Calculated properties

Experimentally, CoF2 (P42/mnm) has a = 4.669, c = 3.196 Å (rutile). According to optB86b-vdW, rutile-type CoF₂ has a lattice constant a of 4.675 Å and a lattice constant c of 3.198 Å. Experiment gives Ba2YInSe5 (Cmc21) a = 4.252, b = 18.74, c = 13.271 Å (153 K, diffraction, on the paper's own axes). According to HSEsol, Ba2YInSe5 (Cmc21) has a lattice constant a of 4.237 Å, a lattice constant b of 18.693 Å and a lattice constant c of 13.235 Å. When ZnGeP2 (I-42d) is measured, a = 5.465, c = 10.708 Å (chalcopyrite, single crystal). At the revPBE+D3 level, chalcopyrite-type ZnGeP₂ shows a lattice constant a of 5.401 Å and a lattice constant c of 10.640 Å. According to MS2, ThCr2Si2-type LaPd₂As₂ has a lattice constant a of 4.289 Å and a lattice constant c of 10.343 Å. As measured, URu2Si2 (I4/mmm) has a = 4.128, c = 9.592 Å (ThCr2Si2 type, 294 K). According to LAK, URu2Si2 (I4/mmm) has a lattice constant a of 4.206 Å and a lattice constant c of 9.622 Å. Measurements on CsBi3Se5 (Pnma) find a = 22.74, b = 4.171, c = 12.472 Å (293 K, diffraction, on the paper's own axes). At the DFT (PBEsol) level, orthorhombic CsBi₃Se₅ (Pnma) shows a lattice constant a of 22.572 Å, a lattice constant b of 4.140 Å and a lattice constant c of 12.358 Å. According to optB86b-vdW, triclinic K₂Au₂SnS₄ (P1̄) has a lattice constant a of 7.224 Å, a lattice constant b of 8.179 Å, a lattice constant c of 9.156 Å, a cell angle α of 72.08 degrees, a cell angle β of 82.84 degrees and a cell angle γ of 69.19 degrees. In experiments on Cu3SbSe4 (I-42m), a = 5.649, c = 11.247 Å (polycrystal, 98.1% dense, X-ray diffraction). At the r2SCAN meta-GGA level, Cu3SbSe4 (I-42m) shows a lattice constant a of 5.667 Å and a lattice constant c of 11.295 Å. Experimentally, LaV2Al20 (Fd-3m) has a = 14.623 Å (293 K, diffraction). At the RPBE level, cubic LaV₂Al₂₀ (Fd3̄m) shows a lattice constant a of 14.693 Å. Measurements on Mn2B (I4/mcm) find a = 5.148, c = 4.208 Å (CuAl2 type, X-ray diffraction). At the DFT (PBEsol) level, tetragonal Mn₂B (I4/mcm) shows a lattice constant a of 5.013 Å and a lattice constant c of 4.073 Å. As measured, K4Nb2S11 (Pca21) has a = 13.107, b = 7.471, c = 17.966 Å (293 K, diffraction, on the paper's own axes). According to HSE06 hybrid DFT, orthorhombic K₄Nb₂S₁₁ (Pca2₁) has a lattice constant a of 13.425 Å, a lattice constant b of 7.542 Å and a lattice constant c of 18.300 Å. Experiment gives Fe2Ge3 (P-4c2) a = 5.585, c = 8.94 Å. According to r2SCAN+rVV10, tetragonal Fe₂Ge₃ (P4̄c2) has a lattice constant a of 5.547 Å and a lattice constant c of 8.983 Å.